Calculated properties

InGa2AlSb2As2 (space group Cm), at 0.5 GPa | GGA-PBE | volume per atom: 28.0 Å³ per atom
BaSn2Bi2 (space group P-3m1) | LAK | volume per atom: 41.3 Å³ per atom
Pt3IrSi4 (space group Cm), -1% uniaxial strain along [001] | PET-OMat-S (machine-learned potential) | volume per atom: 15.0 Å³ per atom
Eu6Al22Sn (space group Fm-3m) | PBE+U | volume per atom: 21.9 Å³ per atom
Bi2RuTiO6 (space group Pmm2) | GGA-PBE | volume per atom: 13.2 Å³ per atom
SiGe (space group P3m1), +3.6% uniaxial strain along [11-20] | Tersoff (force field) | volume per atom: 21.7 Å³ per atom
InGa2P2Sb (space group P3m1) | PET-MAD-S 1.6 (machine-learned potential) | volume per atom: 24.6 Å³ per atom
B11 ZrAg | GGA-PBEsol | volume per atom: 19.4 Å³ per atom; vs experimental value: volume = 19.85 Å³/atom (diffraction)